Computed values

When ScInN2 (P4/mmm) (+3% uniaxial strain along [001]) is calculated with DFT-PBEsol, the theoretical E_g^dir is 0.820 eV. When Pb2AlTaO6 (P4/mmm) is calculated with DFT-PBEsol (remark: doubtful), the electron effective mass is 0.42 m₀. When orthorhombic SnGe (Imm2, orthorhombic) (-1% axial strain in the [010] direction) is calculated with GFN1-xTB (tight binding), the energy relative to the unstrained structure is 0.522 meV atom⁻¹ and the uniaxial normal stress (compression negative) is -0.559 GPa. We ran DFT (r2SCAN) on CoCO3 (R-3c) and found that its atomic volume is 9.3 Å³/atom. Measurements on it find a volume of 9.39 Å³/atom (diffraction). When monoclinic CSiO4 (P2_1, monoclinic) is calculated with revPBE (remark: doubtful: it includes the strain energy of another functional's geometry), the formation energy per atom is -1.65 eV atom⁻¹. We ran DFT-PBEsol on trigonal Mg6S5Se (P3m1, trigonal) and found that its crystallographic density D_x is 2.307 g/cm³, its ⟨d_NN⟩ is 2.454 Å, its a-axis length is 4.036 Å, its cell parameter along the c axis is 19.65 Å and its mean distance between the magnesium site and the 4 closest atoms is 2.467 Å. When monoclinic HfZrCl8 (P2, monoclinic) is calculated with MACE-MPA-0+D3(BJ) (machine-learned potential) (remark: without LO-TO splitting), the maximum zone-center phonon frequency (no LO-TO splitting) is 388 cm-1. We ran HSE06@PBE on rhombohedral BaB2ZrO6 (R-3, rhombohedral) ((0001) biaxial strain, ε = -2%) and found that its theoretical energy gap is 6.84 eV. When Ta4C3 (R3m) is calculated with DFT-PBE, the theoretical energy gap is 0.00 eV. When GaInN2 (Cmmm) is calculated with DFT-PBEsol, the atomic volume is 11.0 Å³/atom. When monoclinic Cd2SSe (Pm, monoclinic) (-0.5% axial strain in the [100] direction) is calculated with Stillinger-Weber (force field), the atomic volume is 26.2 Å³/atom. We ran PET-OMAD-S+D3(BJ) (machine-learned potential) on zinc aluminate spinel ((001) biaxial strain, ε = -0.8%) and found that its energy relative to the unstrained structure is 1.059 meV atom⁻¹ and its mean in-plane stress (negative in compression) is -2.267 GPa. We ran PW91 on lambda-manganese dioxide and found that its largest single-site spin moment (m_max) is 2.826 μB. Measurements on MnO2 (P42/mnm) find an ordered moment of 2.34 μB (for Mn). When zinc-blende gallium arsenide (F-43m, cubic) is calculated with PBE+D4, the electron effective mass is 0.02 m₀. Experimentally, it has an electron mass of 0.07 m_e (zincblende). When cubic ScPb2TaS6 (Fm-3m, cubic) is calculated with DFT-PBE, the formation energy per atom is -0.80 eV atom⁻¹. We ran DFT-PBE on orthorhombic GeTiCSn (Pmm2, orthorhombic) ((001) biaxial strain, ε = -0.5%) and found that its DOS within ~0.2 eV of E_F is 0.608 states/eV per atom, its energy relative to the unstrained structure is 0.252 meV atom⁻¹ and its mean in-plane stress (negative in compression) is -0.451 GPa.